Computed values

Task: estimate the GGA-PBEsol result for AlAs2Ga2Sb (I-4m2, no. 119).
Answer: E_form -0.26 eV per atom

Task: estimate the SevenNet-l3i5 (machine-learned potential) result for Mo2W (Fmmm, no. 69) ((001) in-plane biaxial strain of +1.5%).
Answer: min. optical phonon freq. at Γ (imag. as negative) 71.81 cm-1

Task: estimate the WC result for GaP3Sc2 (P-6m2, no. 187).
Answer: calculated bandgap energy 0.00 eV

Task: estimate the PET-OMat-S (machine-learned potential) result for N5Nb4V (R-3m, no. 166).
Answer: Voigt–Reuss–Hill shear modulus 92.67 GPa, Young's modulus (Voigt–Reuss–Hill average) 250.1 GPa, stiffness matrix element C11 396.9 GPa, stiffness matrix element C12 180.9 GPa, stiffness matrix element C13 245.8 GPa and stiffness matrix element C33 350.1 GPa

Task: estimate the GGA-PBEsol result for a sheet of NiV2O6 (+0.5% biaxial strain in its plane).
Answer: net magnetization 0.22 μ_B/atom

Task: estimate the r²SCAN result for Cd3HgS3Se (P3m1, no. 156).
Answer: bulk modulus B_0 58 GPa

Task: estimate the LAK result for C5Ge3PbSi7 (Pm, no. 6).
Answer: mean density of states in a window of roughly ±0.4 eV centred on E_F 0.177 states/eV per atom

Q: What does GGA-PBEsol give for CdMgTe2 (P3m1, no. 156) ((0001) in-plane biaxial strain of +1.6%, no out-of-plane cell relaxation)?
A: The min. optical phonon freq. at Γ (imag. as negative) is 32.41 cm-1.

Task: estimate the GGA-PBEsol result for HgPtSeTe (P4/mmm, no. 123).
Answer: V/N 21.8 Å³/atom

Q: What does r²SCAN give for Li8HfO6 (R-3) (at 2.5 GPa)?
A: The m_h* (harmonic average over directions) is 1.329 m_0.

Task: estimate the HSE result for a 2D sheet of SSeZr (remark: doubtful).
Answer: electron affinity 4.96 eV

Task: estimate the GGA-PBEsol result for cubic O3SrTi (+1% uniaxial strain parallel to [110]) (remark: without LO-TO splitting).
Answer: highest Γ-point phonon frequency 534 cm-1
Measurements on unstrained O3SrTi (cubic perovskite, Pm-3m) find a highest zone-centre phonon of 546 cm⁻¹ (earlier experimental reports).